Simulation summary

formula, space group, case, functional, volume [Å³ per atom], experiment
CO₂, "P3₂21, no. 154", under 2.5 GPa, PBEsol, 7.1, "CO2 (Pa-3) at ambient pressure: volume 14.82 Å³/atom (150 K, diffraction)"
Zr₃CN₂, "C2/m, no. 12", +3% [100] uniaxial strain, SevenNet-l3i5 (machine-learned potential), 12.8, -
TaWN₂, "P3m1, no. 156", +1% [0001] uniaxial strain, PBE, 12.6, -
HfGeO4, P21/c, -, MACE-MPA-0 (machine-learned potential), 11.1, HfGeO4 (I41/a): volume 10.34 Å³/atom (diffraction)
InGaO₃, "I4/mcm, no. 140", under 6 GPa, SevenNet-l3i5 (machine-learned potential), 10.7, InGaO3 (P63/mmc) at ambient pressure: volume 11.42 Å³/atom (diffraction)
TiTaSi₂, "Pm, no. 6", under 5 GPa, PET-MAD-S 1.6 (machine-learned potential), 14.8, -
Bi₂Te₃, "R3̄m, no. 166", "(0001) biaxial strain, ε = +2%", PET-OMAD-S+D3(BJ) (machine-learned potential), 32.0, unstrained Bi2Te3 (R-3m): volume 33.95 Å³/atom (diffraction)
InAlO₃, "R3c, no. 161", -, MACE-MPA-0+D3(BJ) (machine-learned potential), 10.3, -
Ta2W2Mo3, C2/m, -2.4% biaxial strain in the (001) plane, EAM (force field), 15.9, -
Bi₄AsO₄Br, "C2/m, no. 12", -, PBE, 20.1, -
InAsO₄, "P3₁21, no. 152", "(0001) biaxial strain, ε = +2.4%", PBEsol, 15.5, -
Ni₃Cu₃Sn₂, "R3̄m, no. 166", -, LAK, 13.9, -
CaLaTi₂O₆, "Fm3̄m, no. 225", under 3 GPa, PBE+U+SOC, 11.9, -
high quartz (SiO₂), -, +1% [0001] uniaxial strain, r²SCAN, 13.7, unstrained SiO2 (P6222): volume 13.23 Å³/atom (diffraction)
fcc In, -, -, SevenNet-0 (machine-learned potential), 27.7, In (I4/mmm): volume 26.14 Å³/atom (diffraction)
Sc₂InN₃, "P4/mmm, no. 123", +1.5% [001] uniaxial strain, MACE-MPA-0 (machine-learned potential), 12.1, -